Calculated properties

1. Rh3InBa2O8 (R3m): GGA-PBEsol (remark: doubtful) mean electron mass 0.78 m_e
2. Au2KCsF8 (Imm2): HSE theoretical smallest direct gap 4.990 eV, hole mass (harmonic mean over directions) 3.157 m_e
3. MgSnAs2 (Pna21): DD-r²SCANH theoretical band gap 1.55 eV
4. AlIn3P4 (I-42m), biaxial ε_∥ = -0.8%, (100) plane: r²SCAN lowest optical phonon at the zone centre (negative if imaginary) 77.19 cm⁻¹, mean electronic relative permittivity 8.893, long-wavelength refractive index (mean over directions) 2.982
5. Cs2AcLaS3O (Pm): r²SCAN energy of formation -2.30 eV/atom
6. La3CaMg2 (P4/mmm): HSE density of states within about 0.2 eV of the Fermi level 0.691 states/eV per atom
7. VSc3O4Br4 (Fmm2): rVV10 shear modulus (Hill average) 24.57 GPa, Young's modulus (Hill average) 61.47 GPa, highest zone-centre vibration of the computed cell 631.1 cm⁻¹, largest spin moment on one atom 1.592 μB, energy of mixing from ScOBr and VOBr in the Pmmn structure 12.46 meV/atom, Poisson's ratio (Hill average) 0.251
8. MnBaSO (P2_1/m), (010) biaxial strain, ε_∥ = +2%, ε_⊥ = 0: r²SCAN+rVV10 net moment 0.00 μB/atom
9. Ti4Ag (I4/mmm), lattice parameters set to AgAl4 values: r²SCAN (remark: without LO-TO splitting) top optical phonon 276 cm-1
10. AlNaTe2 (C2): mTASK hole mass (harmonic mean over directions) 1.368 m_e
11. Zn2K2STe2 (C2/m): GGA-PBEsol mean electronic relative permittivity 5.994, long-wavelength refractive index (mean over directions) 2.448
12. L12 Ru3Nb: rMS-RPBEl density of states within about 0.2 eV of the Fermi level 1.052 states/eV per atom, mean Fermi velocity 5.028 10⁵ m/s
13. Al2In2SbAs3 (Cm): Hartree-Fock volume 28.0 Å³/atom
14. A15 AuV3: SG4 density of states within about 0.4 eV of the Fermi level 1.399 states/eV per atom
15. Al2MgSeS3 (Cm): r²SCAN+D3(BJ)-ATM mean electron mass 0.47 m_e
16. zincblende BeO: DFT-LDA volume 6.8 Å³/atom; vs experiment: BeO (P63mc): volume 6.90 Å³/atom (diffraction)
17. GaInSc4C2 (P-6m2): r²SCAN energy of formation -0.70 eV/atom
18. TiVC2 (R3m): r²SCAN density of states within about 0.2 eV of the Fermi level 0.584 states/eV per atom, mean Fermi velocity 2.438 10⁵ m/s
19. VNbMo4 (P-3m1): HSE bulk modulus 259 GPa
20. Sc4CaSrO8 (F-43m): rigid-ion Morse (force field) lowest optical phonon at the zone centre (negative if imaginary) 151.2 cm⁻¹
21. SnRhIrMn (Pmmm), lattice parameters set to MnCoIrSn values: PBEsol+SOC density of states within about 0.2 eV of the Fermi level 0.622 states/eV per atom, largest spin moment on one atom 3.459 μB, largest orbital moment on one atom, in size 0.059 μB
22. SnCuAg2S4 (I-4): HSE lowest optical phonon at the zone centre (negative if imaginary) 49.43 cm⁻¹
23. K3ScBr6 (C2/m): GGA-PBEsol mean electronic relative permittivity 3.049, long-wavelength refractive index (mean over directions) 1.746
24. Al4CuPtIr2 (C222): rVV10 density of states within about 0.2 eV of the Fermi level 0.325 states/eV per atom